Computed values

Experimentally, HfSiSe (P4/nmm) has a volume of 18.27 Å³/atom (diffraction). Calculations on HfSiSe (P4/nmm, tetragonal) with PET-OMAD-S (machine-learned potential) yield a V/N of 17.6 A^3/atom.